DFT results

When CrNiF6 (R-3) is calculated with PBEsol, the volume is 11.4 Å³ per atom.
We ran HSE06 on SnSi6C (#6) and found that its volume is 18.5 Å³ per atom.
We ran PBEsol on InAu2AsS4 (#1) and found that its volume is 23.8 Å³ per atom.
We ran r2SCAN on FeSbS (#31) (remark: doubtful) and found that its volume is 17.1 Å³ per atom. Measurements on FeSbS (P21/c) find a volume of 16.63 Å³/atom (diffraction).